First-principles data

crystal  symmetry  system  theory  remark  result  measured
Zn2AcPN4  I-42m  +1.5% biaxial strain parallel to (100)  r²SCAN+rVV10  -  strain energy 4.013 meV atom⁻¹; mean in-plane stress σ_∥ (positive = tensile) 3.366 GPa  -
Cu2Br3Cl  Pm  -  HSE06+D3(BJ)  doubtful  mean atomic volume 23.7 Å^3/atom  -
Au2Ni3Y  P6/mmm  -  HSE06 hybrid DFT  -  theoretical E_gap 0.00 eV  -
MgCd2Be2Te5  I-4m2  -  HISS  -  theoretical min. direct gap 2.779 eV; directionally averaged hole effective mass (harmonic mean) 0.344 m_e  -
Cd2Zn2SeTe3  P-4m2  -  DFT (PBEsol)  doubtful  average electronic part of the relative permittivity 9.447; directionally averaged long-wavelength refractive index 3.074  -
Cu2TlKCl4  I222  -  HSE06 hybrid DFT  doubtful  directionally averaged hole effective mass (harmonic mean) 1.403 m_e; Hill shear modulus 5.43 GPa; Hill-averaged Young's modulus 14.29 GPa; ν_H 0.315; polycrystalline P-wave velocity 2.324 km/s; transverse sound velocity v_t of the polycrystalline aggregate 1.207 km/s  -
Cu3Au-type Ni3Pt  -  -1% biaxial strain parallel to (110)  r2SCAN meta-GGA  -  theoretical density 13.10 g/cm³; average nearest-neighbor distance ⟨d_NN⟩ 2.536 Å; distance from platinum to the closest atom in its first coordination shell 2.536 Å; longest center-to-vertex distance in the Pt coordination polyhedron 2.586 Å; strain perpendicular to the (110) plane 0.946 %  -
1T-GeS2  -  -  rev-vdW-DF2  -  mean atomic volume 19.8 Å^3/atom  GeS2 (I-42d): volume = 22.88 Å³/atom (diffraction)
W3Te5O  Cm  -  DFT-LDA  -  theoretical E_gap 0.77 eV  -
AuRb4Br2Cl  P2/m  -  DFT (PBEsol)  doubtful  directionally averaged hole effective mass (harmonic mean) 2.006 m_e  -
Al2Ru2LaB  P4/mmm  -  PBEsol+SOC  -  average DOS within approximately ±0.2 eV of the Fermi level 0.356 states/eV per atom  -
AuSr2As  Fm-3m  -  HSE06 hybrid DFT  -  theoretical E_gap 0.81 eV  -
ReFeCo  P3m1  -  HSE06 hybrid DFT  doubtful; without LO-TO splitting  highest optical phonon frequency at Γ 277 cm⁻¹  -
AlGaN2  P4/mmm  -  rMS-RPBEl  -  theoretical min. direct gap 2.329 eV  -
ZnSr2O3  Immm  -  r2SCAN meta-GGA  -  theoretical density 5.486 g/cm³; average nearest-neighbor distance ⟨d_NN⟩ 2.313 Å; cell parameter a 3.384 Å; length of lattice vector b 5.032 Å; c 10.26 Å; average nearest-neighbor distance at the 6-coordinate Sr site 2.509 Å  -
CdRbSb  P63/mmc  -  DFT (PBEsol)  -  heat of formation -0.37 eV atom⁻¹  -